Simulation summary

Crystal, Space group, System, observed, Theory, Remark, Result
Ba2LaNbO6, "C2/m, #12", (100) in-plane biaxial strain of -1%, "unstrained Ba2LaNbO6 (C2/m): volume 15.61 Å³/atom (300 K, diffraction)", PBEsol, -, volume 15.7 Å³/atom
NaLi2VF8, "Cmcm, #63", -, -, r²SCAN, -, largest atomic spin magnetic moment 0.000 μ_B
WTe2, -, sheet, -, HSE06@PBE, "doubtful: the step to a band edge, which was taken from another method's bands, may not hold here", ionization energy 4.83 eV
PdWTe4, "P-3m1, #164", -, -, LDA, -, N(E) within ~0.2 eV of E_F 0.559 states/eV per atom